With DFT-PBE, we obtain for the yttrium copper silicide Y₃Cu₄Si₄ (space group Immm, #71) a formation energy of -0.7 eV per atom. Calculations on the sodium copper fluoride Na₂CuF₆ (space group P4₂/mnm, #136) with DFT (r2SCAN) yield a formation energy of -2.1 eV per atom. With DFT-PBE, we obtain for intermetallic HfPt (space group Pmma, #51) a magnetic moment of 0.0 μB per atom. With r²SCAN+rVV10, we obtain for intermetallic MgMn₂Bi₂ (space group P4₂/nnm, #134) a largest atomic moment of 4.30 μB, a magnetisation of 0.00 T, a size of the spin polarisation at Fermi level of 0.0 % and a lead of parallel spins over the best other order of -157 meV per magnetic atom. With r²SCAN+U+rVV10, we obtain for the magnesium nickel rhenium oxide Mg₂NiReO₆ (space group R3, #146) a density of 6.31 g/cm³. With r²SCAN+rVV10, we obtain for the rubidium copper vanadium sulfide Rb₂CuVS₄ (space group Fddd, #70) a formation energy of -1.2 eV per atom. Calculations on intermetallic EuAuIn₂ (space group Cmcm, #63) with DFT-PBE yield a density of 9.55 g/cm³, an energy above competing phases of -7 meV/atom, a cohesive energy of 2.96 eV/atom and a states at Fermi level of 0.61 per eV per atom. With r²SCAN+U, we obtain for the nickel vanadium oxide NiVO₄ (space group Cmcm, #63) a formation energy of -1.7 eV per atom. Calculations on InSiTe3 (space group P-31m) with r²SCAN+rVV10 yield a volume of 31 Å³ per atom. Measurements on PbPtF6 (R-3m) find a density of 7.98 g/cm³ (BaGeF6 type, powder). Calculations on the lead platinum fluoride PbPtF₆ (space group R-3m, #166) with DFT (r2SCAN) yield a density of 7.87 g/cm³ and a cohesive energy of 3.71 eV/atom. Experimentally, Gd6C3Cl5 (C2/m) has a volume of 22.19 Å³/atom (diffraction). With DFT-PBE, we obtain for Gd₆C₃Cl₅ (space group C2/m, #12) a volume of 22 Å³ per atom. With r²SCAN+U, we obtain for the zinc manganese oxide ZnMn₃O₆ (space group R3, #146) a volume of 10 Å³ per atom.